SrCo2Ge2 in I4/mmm by r2SCAN => volume 17.5 Å³/atom
trigonal Be₄Mg₂S₃Se₃ in P3m1 by PET-MAD-S 1.6 (machine-learned potential) => volume 18.5 Å³/atom
orthorhombic Rh₅Ti in Cmmm, under 5 GPa pressure by HSE06 => volume 13.5 Å³/atom
tetragonal AlCu₂Ni in P4/mmm by PBEsol => volume 11.6 Å³/atom
hexagonal Zn₅Au in P-62m by r2SCAN+rVV10 => volume 14.3 Å³/atom
MgCd2ZnS4 in P-42m by r2SCAN => volume 23.1 Å³/atom
Sr2PdPtAg2Ge4 in C222 by PBEsol => volume 20.1 Å³/atom
trigonal HfCu₂P₂ in P-3m1, under 2 GPa pressure by r2SCAN+rVV10 => volume 14.9 Å³/atom
cubic In₄Co in Pm-3m by PBEsol => volume 23.8 Å³/atom
tetragonal ZnMgTe₂ in I-42d by r2SCAN => volume 31.1 Å³/atom
CsNbO3 in R3m by PBEsol => volume 14.8 Å³/atom; vs experimental value: CsNbO3 (P21/c): volume 18.67 Å³/atom (diffraction)
cubic NaKRbAs in F-43m by MACE-MPA-0 (machine-learned potential) => volume 30.0 Å³/atom
tetragonal Ru₂HfP₂ in I4/mmm by PBEsol => volume 14.3 Å³/atom
Mo8SiGe3 in P422 by r2SCAN-L => volume 15.2 Å³/atom
monoclinic Mn₃MgSeTe₃ in C2 by r2SCAN => volume 30.2 Å³/atom
triclinic GaAl₃Ba₂O₈ in P1 by HSE06 => volume 15.1 Å³/atom